First-principles data

crystal	space group	case	experiment	functional	remark	result
Mo2CuRh	I4/mmm	-	-	r²SCAN	doubtful	intrinsic resistivity at 300 K 61.3 μΩ cm
Cu2CdGeSSe3	#8	under 2 GPa	-	r²SCAN	without LO-TO splitting	maximum zone-center phonon frequency (no LO-TO splitting) 353 cm⁻¹
LaPt3Al2	P6/mmm	+6.75% shear strain between [0001] and [11-20]	-	DFT-LDA	-	mean density of states in a window of roughly ±0.2 eV centred on EF 0.332 states/eV per atom; strain energy per atom 18.01 meV per atom; τ_shear 4.827 GPa
cubic perovskite BaNbO3	-	under 15 GPa	-	r²SCAN	-	bulk modulus K 250 GPa
Rh8CoNi	#10	-	-	GGA-PBEsol	-	mean density of states in a window of roughly ±0.4 eV centred on EF 1.374 states/eV per atom; spin polarization around the Fermi energy -7.89 %; arithmetic mean of the Voigt and Reuss shear moduli 161.1 GPa; aggregate Young's modulus Y (VRH) 405.1 GPa; highest Γ-point phonon frequency of the simulation cell 272.7 cm⁻¹; maximum site-projected spin moment 1.784 μB
Li2CaMgCl6	#146	-	-	r²SCAN	-	heat of formation -2.28 eV/atom
TaNiGa	#107	-	-	optPBE-vdW	-	ρλ perpendicular to the c-axis 10.97 10⁻¹⁶ Ω m²; ρ0λ along c 10.89 10⁻¹⁶ Ω m²
IrPtAl2	#225	-	-	DFT-LDA	-	mean density of states in a window of roughly ±0.2 eV centred on EF 0.593 states/eV per atom; mean carrier speed at the Fermi energy 5.117 10⁵ m/s
Li3YSc2S3Te3	#157	-0.8% (10-10) biaxial strain	-	PET-OMAD-S (machine-learned potential)	-	minimum optical phonon frequency ω_min at the Γ point (imaginary modes negative) 60.96 cm⁻¹
kesterite Cu2ZnGeS4	I-4	-	-	r²SCAN	-	atomic volume 18.5 Å³/atom
PtTa2S3Se3	#156	-	-	r2SCAN+rVV10	-	atomic volume 20.9 Å³/atom
SrLaSbS	R3m	on the lattice of SrLaAsS	-	AM05	-	calculated band gap 0.00 eV
hcp Mg	P63/mmc	-2.4% uniaxial strain along [11-20]	unstrained Mg (P63/mmc): electron–phonon coupling constant = 0.35 (recommended thermodynamic lambda)	GGA-PBEsol	-	electron-phonon coupling parameter 0.238; conduction-electron mean free path at 300 K 26.41 nm
KSrP	F-43m	-	-	WC	-	CBM effective mass 0.22 m₀
Hf2Zr3VN6	#189	-	-	r²SCAN	-	atomic volume 11.5 Å³/atom
MgLa2HfO6	#148	-	-	PET-OMAD-S (machine-learned potential)	without LO-TO splitting	maximum zone-center phonon frequency (no LO-TO splitting) 658 cm⁻¹
FeB-type ZrGe	-	-	-	WC	doubtful: it includes the strain energy of another functional's geometry	heat of formation -0.89 eV/atom
Pt3RhCu2Al6	I4mm	-2% biaxial strain in the (001) plane	-	GGA-PBEsol	-	minimum optical phonon frequency ω_min at the Γ point (imaginary modes negative) 59.57 cm⁻¹
Hf3ZrC	#221	-	-	r²SCAN	-	minimum optical phonon frequency ω_min at the Γ point (imaginary modes negative) 67.57 cm⁻¹
ordered Cs0.5K0.5Br0.5I0.5	#160	uniaxial [0001] strain of +1%	-	r²SCAN	without LO-TO splitting	maximum zone-center phonon frequency (no LO-TO splitting) 113 cm⁻¹
KNaCu2Se2	P-3m1	-	-	B3PW91	-	calculated direct band gap 1.581 eV
eta-AuSn4	#68	uniaxial [100] strain of +3%	-	r²SCAN	without LO-TO splitting	maximum zone-center phonon frequency (no LO-TO splitting) 133 cm⁻¹
1T-MoTe2	-	-	MoTe2 (P21/m): formation enthalpy = -84 kJ/mol (powder, 298.15 K, quoted from O'Hare and Hope)	BEEF-vdW	-	heat of formation -0.07 eV/atom
LiNbO3-type ZnTiO3	R3c	-1.5% uniaxial strain along [0001]	-	PET-OMAD-S+D3(BJ) (machine-learned potential)	-	strain energy per atom 1.379 meV per atom; applied uniaxial stress (σ > 0 for tension) -2.914 GPa